crystal	symmetry	case	theory	remark	electron work function [eV]	lab value
Cu	-	(110)-cut slab, ~9 Å thick, outermost Cu replaced by Pd	LDA	-	5.19	-
TiMoGe2Si2	C2	(100) surface, 4.2 Å film	r²SCAN	-	4.64	-
orthorhombic WTe<sub>2</sub>	-	2D sheet, 2L	PBE+D3(BJ)	doubtful: the result may have an error that comes from the set-up or the analysis	4.38	WTe2 (Pmn21): work function = 4.9 eV ((001) face, laser ARPES)
WMo2C3	P-6m2	(11-20) surface, 8.6 Å film	PBEsol	-	4.24	-